First-principles data

- Ag3NO3Se [#161]: PBEsol+D3(BJ) (remark: doubtful: it includes the strain energy of another functional's geometry) formation energy 0.02 eV per atom
- GePb6C6Sn [#160]: DFT-PBEsol density of states within about 0.4 eV of the Fermi energy 0.272 states/eV per atom
- lanthanum manganese oxide [#74]: PET-OMat-S (machine-learned potential) V/N 12.4 Å³ per atom; vs measured: LaMnO3 (Pnma): volume = 12.24 Å³/atom (diffraction)
- sodium uranate(V) [#221]: DFT-r2SCAN average electron effective mass 1.31 m_e
- AlIn2PAs2 [#6]: PET-OMAD-S (machine-learned potential) (remark: without LO-TO splitting) highest phonon wavenumber at q = 0 (without LO–TO splitting) 407 cm^-1
- LaNbO4 [I41/a]: DFT-r2SCAN formation energy -3.49 eV per atom
- ordered Ge0.25Si0.75O2 [#65]: DFT-PBEsol V/N 8.2 Å³ per atom
- Ga6ScY [#123]: DFT-PBEsol V/N 17.6 Å³ per atom